First-principles data

We ran r²SCAN+rVV10 on Tl2ThTe3 (thallium thorium telluride) [C2/m] and found that its volume is 37 Å³/atom.
When Ti3Mo3B4 (titanium molybdenum boride) [Amm2] is calculated with DFT-r2SCAN, the volume is 11 Å³/atom.
We ran DFT-r2SCAN on GeLi2O6Te [R3] (NSP calculation) and found that its volume is 9 Å³/atom.
In the lab, SiO2 (C2/m) shows a volume of 19.52 Å³/atom (340 K, diffraction). When silica (SiO2) [C2/m] is calculated with DFT-r2SCAN, the volume is 20 Å³/atom.
In experiments on CdGeLi2S4 (Pmn21), the volume is 21.10 Å³/atom (296 K, diffraction). We ran r²SCAN+rVV10 on wurtz-stannite CdGeLi2S4 and found that its volume is 21 Å³/atom.
When NbMoC (niobium molybdenum carbide) [Fdd2] is calculated with DFT-r2SCAN, the volume is 13 Å³/atom.
When CeFe4B4 [P42/n] is calculated with DFT-r2SCAN, the volume is 11 Å³/atom.
When Cu2PbSSe2 [Cmc2_1] is calculated with DFT-r2SCAN, the volume is 23 Å³/atom.
In experiments on AgTi (P4/mmm), the volume is 17.17 Å³/atom (diffraction). We ran DFT-r2SCAN on B11 AgTi [P4/nmm] and found that its volume is 17 Å³/atom.
We ran DFT-r2SCAN on Co3GeSe5 [P2/m] and found that its volume is 17 Å³/atom.
We ran r²SCAN+rVV10 on AlCNSi [Pmm2] and found that its volume is 10 Å³/atom.
When Mg4Pt2Ag intermetallic [R-3m] is calculated with DFT-r2SCAN, the volume is 18 Å³/atom.
When Ta5Mo11 intermetallic [Pm] is calculated with DFT-r2SCAN, the volume is 16 Å³/atom.
When F6MgTe [R-3] is calculated with DFT-r2SCAN, the volume is 14 Å³/atom.
When Mn2Co21B6 (manganese cobalt boride) [Fm-3m] is calculated with DFT-r2SCAN, the volume is 10 Å³/atom.
When LuPdGe (lutetium palladium germanide) [P-62m] is calculated with DFT-r2SCAN, the volume is 18 Å³/atom.
We ran DFT-r2SCAN on Ni2Pd3 intermetallic [C2/c] and found that its volume is 13 Å³/atom.
When GeSe (Pnma) is measured, the volume is 22.91 Å³/atom (diffraction). We ran r²SCAN+rVV10 on germanium selenide (GeSe) [R-3m] and found that its volume is 24 Å³/atom.
We ran DFT-r2SCAN on Na2MgCl4 (sodium magnesium chloride) [Pbam] and found that its volume is 22 Å³/atom.
When V2Ni9Cu intermetallic [P4/mmm] is calculated with DFT-r2SCAN, the volume is 11 Å³/atom.
We ran DFT-r2SCAN on MnAl3 intermetallic [I4/mmm] and found that its volume is 14 Å³/atom.
When inverse spinel magnesium orthostannate [Imma] is calculated with DFT-r2SCAN, the volume is 12 Å³/atom.
When Ti3Al (P63/mmc) is measured, the volume is 16.72 Å³/atom (300 K, diffraction). We ran DFT-r2SCAN on D019 trititanium aluminide and found that its volume is 17 Å³/atom.
We ran DFT-r2SCAN on LaAuTe2 (lanthanum gold telluride) [P-42_1m] (NSP calculation) and found that its volume is 32 Å³/atom.
When Hf2TiC3 (hafnium titanium carbide) [Immm] is calculated with DFT-r2SCAN, the volume is 12 Å³/atom.
When Ta4NiGa [P4/nbm] is calculated with DFT-r2SCAN, the volume is 16 Å³/atom.
We ran DFT-r2SCAN on Ta3AlC (tantalum aluminum carbide) [Cmcm] and found that its volume is 15 Å³/atom.
When TiTa3C4 (titanium tantalum carbide) [Pm-3m] is calculated with DFT-r2SCAN, the volume is 11 Å³/atom.
When RbSrI3 (rubidium strontium iodide) [Cmcm] is calculated with DFT-r2SCAN, the volume is 46 Å³/atom.
When Cu2VO5 (copper vanadium oxide) [Pnnm] is calculated with r²SCAN+U, the volume is 13 Å³/atom.
Measurements on Co2NbGa (Fm-3m) find a volume of 13.17 Å³/atom (diffraction). We ran DFT-r2SCAN on Co2NbGa intermetallic [Fm-3m] and found that its volume is 13 Å³/atom.
In experiments on CuAlSe2 (I-42d), the volume is 21.54 Å³/atom (diffraction). When chalcopyrite copper aluminum diselenide is calculated with DFT-HSE06, the volume is 22 Å³/atom.